Calculated properties

With r2SCAN+D3(BJ), we obtain for Cd1 Se4 Sn1 Zn1 (No. 82) (+2% biaxial strain parallel to (001)) a volume of 27.2 Å³ per atom.

With rVV10, we obtain for S1 Sn1 Te1 (No. 166) (using the TiSTe cell parameters) a lowest optical phonon at the zone centre (negative if imaginary) of 39.52 cm⁻¹.

With r2SCAN+D3(BJ)-ATM, we obtain for Cs1 S2 Sc1 (No. 194) a formation energy of -2.07 eV per atom.

With HSE06, we obtain for ordered RbCl0.25Br0.75 (No. 221) (+1.2% uniaxial deformation along [110]) a volume of 41.3 Å³ per atom.

Calculations on V6Mn4CoPd (I4/mmm) with PBEsol yield a lowest optical phonon at the zone centre (negative if imaginary) of 80.76 cm⁻¹.

With PBEsol, we obtain for Al1 Cu2 Sr1 (No. 194) a phonon-limited resistivity at 300 K of 10.3 μΩ cm.

With vdW-DF, we obtain for Cu1 La2 Zn1 (No. 160) (remark: without LO-TO splitting) a highest zone-center phonon of 187 cm⁻¹.

Calculations on ordered Cs1.5K0.5LiP (No. 6) with r2SCAN yield a density of 3.158 g/cm³, a mean distance to the nearest neighbour of 3.001 Å, a lattice constant a of 6.397 Å, a lattice constant b of 6.225 Å, a lattice constant c of 7.112 Å and a β of the conventional cell of 107.5 °.

With HSE06+D3, we obtain for ordered In0.5Ga0.5S0.75Se0.25 (No. 156) (remark: without LO-TO splitting) a highest zone-center phonon of 337 cm⁻¹.

With LDA, we obtain for ordered MgSn0.75Ge0.25P2 (No. 1) (remark: doubtful) an electron effective mass of 0.15 electron masses.

Calculations on Ni2PdInSn2 (Imma) with PBEsol yield a volume of 17.9 Å³ per atom.

With GW (G0W0@HSE06), we obtain for Ba1 O3 Pd1 (No. 186) (+2.4% uniaxial deformation along [11-20], cell otherwise fixed) a calculated smallest direct gap of 4.106 eV.

Calculations on As1 B3 Ga1 N3 (No. 156) with PBEsol yield an elastic Debye temperature of 756.1 K.

Calculations on ordered YAgSe1.5S0.5 (No. 8) with LDA yield a hole mass (harmonic mean over directions) of 0.363 m_e and an energy of mixing from YAgS2 and YAgSe2 in the C2/m structure of 3.601 meV/atom.

Calculations on strontium carbide-II (No. 15) with HSE06 yield a density of 3.210 g/cm³, a mean distance to the nearest neighbour of 1.749 Å, a lattice constant a of 7.047 Å, a lattice constant b of 4.468 Å, a lattice constant c of 7.683 Å and a β of the conventional cell of 107.3 °. As measured, it has a = 7.045, b = 4.468, c = 7.684 Å (powder X-ray diffraction, on the paper's own axes). As measured, SrC2 (tetragonal, I4/mmm) has a density of 3.2 g/cm³.

Calculations on Ca1 Fe2 O3 (No. 71) with HSE06 yield a largest spin moment on one atom of 3.586 μB.

Calculations on Ag2 Cd1 Ge1 Se3 Te1 (No. 8) with HSEsol yield a volume of 26.9 Å³ per atom.

Calculations on Ga1 Sr1 Y1 (No. 139) with r2SCAN+SOC yield a volume of 32.2 Å³ per atom.

With r2SCAN+D3(BJ), we obtain for Pt1 S1 Se1 (No. 156) a highest zone-centre vibration of the computed cell of 324.7 cm⁻¹ and an energy of mixing from PtS2 and PtSe2 in the P-3m1 structure of 11.00 meV/atom.

With PBEsol, we obtain for ordered W0.25Mo0.75N (No. 164) a density of states within about 0.2 eV of the Fermi level of 0.362 states/eV per atom, a shear modulus (Hill average) of 231.1 GPa, a Young's modulus (Hill average) of 579.0 GPa, an elastic constant C11 of 659.5 GPa, an elastic constant C12 of 234.2 GPa and an elastic constant C13 of 229.8 GPa.

With HSE06, we obtain for Ag4 Al1 (No. 71) (at 5 gigapascals) (remark: without LO-TO splitting) a highest zone-center phonon of 222 cm⁻¹.

With PBEsol+D3(BJ), we obtain for Cl6 Cs1 Pb1 Tl1 (No. 149) (remark: doubtful: it includes the strain energy of another functional's geometry) a formation energy of -1.26 eV per atom.

Calculations on I6 In1 Pb1 Sc1 (No. 149) with PBEsol yield an elastic Debye temperature of 94.68 K.

Calculations on ordered Sn0.5Ge0.25Si0.25 (No. 156) (+1.5% (11-20) biaxial strain, out-of-plane dimension fixed) with HSE06 yield a density of states within about 0.2 eV of the Fermi level of 0.136 states/eV per atom.

Calculations on Cu1 Mg3 Zn2 (No. 123) with vdW-DF3-opt2 yield a calculated band gap of 0.00 eV.

With PET-OMAD-S (machine-learned potential), we obtain for Ga1 Sr1 Zn2 (No. 166) a volume of 22.0 Å³ per atom.

Calculations on Al2Ge2O7 (C2/m) with PBEsol yield a formation energy of -2.25 eV per atom.

With PBEsol, we obtain for K1 La1 O6 Ti2 (No. 12) (remark: doubtful) an electron effective mass of 1.70 electron masses.

With LDA, we obtain for ordered In0.25Ga0.75As0.25Sb0.75 (No. 156) a volume of 27.6 Å³ per atom.

With AM05, we obtain for ordered Mg0.2Cd0.8Se (No. 160) a hole mass (harmonic mean over directions) of 0.240 m_e.

Calculations on Ba3 Bi2 Ca3 H3 Sb1 (No. 155) (at 4 gigapascals) with PBEsol yield a lowest optical phonon at the zone centre (negative if imaginary) of 44.05 cm⁻¹.

With PBEsol, we obtain for ordered CdSn0.5Si0.5N2 (No. 82) (using the Zn2SnSiN4 cell parameters) (remark: without LO-TO splitting) a highest zone-center phonon of 947 cm⁻¹.